## HfZrPtS6, sheet
vdW-DF2 results
E_vac − E_VBM: 6.47 eV

## Nb1 P1 in I4₁md, no. 109
MACE-MPA-0+D3(BJ) (machine-learned potential) results
mean atomic volume: 15.1 Å³ per atom

## Br6 Cd1 Ti1, two-dimensional crystal
r²SCAN results
E_vac − E_VBM: 7.35 eV

## Co1 Ni1 Si2 in Pmm2, no. 25
SevenNet-l3i5 (machine-learned potential) results
mean atomic volume: 11.3 Å³ per atom

## Zr2CN in P4/mmm, (110) surface, 9.2 Å film
GGA-PBE results
DOS at the Fermi level: 0.202 states/eV per atom

## O5 Ta2 in Cmmm, no. 65, Zr_Ta, x_Zr = 25%
PW91 results
remark: doubtful
net μ_spin per cell: 0.970 μ_B

## (101̄1) Ca2 N1 surface in R3̄m, no. 166, film thickness 9.1 Å
DFT-LDA results
remark: doubtful
WF: 2.55 eV
experiment: Ca2 N1 (R-3m): work function 3.5 eV (photoemission)

## (112̄0) C3 Hf4 N1 surface in R3̄m, no. 166, film thickness 8.2 Å
DFT-LDA results
average DOS within approximately ±0.2 eV of the Fermi level: 0.291 states/eV per atom

## ordered W₀.₆Mo₀.₄Si₂ in C2/m, no. 12
LDA (VWN) results
average DOS within approximately ±0.4 eV of the Fermi level: 0.129 states/eV per atom

## C1 Zn2 in Pnnm, no. 58, Co_Zn, 1 in every 16 substituted
GGA-PBEsol results
average DOS within approximately ±0.4 eV of the Fermi level: 0.202 states/eV per atom

## (101̄0) Os surface in P6₃/mmc, no. 194, film thickness 9.4 Å
GGA-PBEsol results
average DOS within approximately ±0.2 eV of the Fermi level: 0.974 states/eV per atom

## Bi3 Rb2 in Fmmm, no. 69
DFT-LDA results
average DOS within approximately ±0.4 eV of the Fermi level: 0.421 states/eV per atom